{"compound": "MgCdS₂", "space_group": "P4̄m2", "method": "HSE06", "calculated widest gap near the Fermi level [eV]": 3.153, "calculated gap between filled and empty levels [eV]": 3.153}
{"compound": "MoRu4Co", "space_group": "P-6m2", "method": "r2SCAN", "lattice constant a [Å]": 2.707, "lattice constant c [Å]": 12.75, "density [g/cm³]": 11.48, "mean distance to the nearest neighbour [Å]": 2.606, "shortest distance between two atoms [Å]": 2.559}
{"compound": "tetragonal LaVO4", "space_group": "I41/amd", "system": "Bi substituting for V, 1 in 6", "expt.": "undoped LaVO4 (monoclinic monazite, P21/c): band gap 3.5 eV (powder)", "method": "LDA", "calculated widest gap near the Fermi level [eV]": 1.820, "calculated gap between filled and empty levels [eV]": 1.820}
{"compound": "beta-cobalt pyroarsenate", "space_group": "C2/m", "method": "PBEsol", "remark": "doubtful: it relaxed to a cell whose proportions differ from the given one's by over 8%", "net magnetic moment [μB/atom]": 0.55}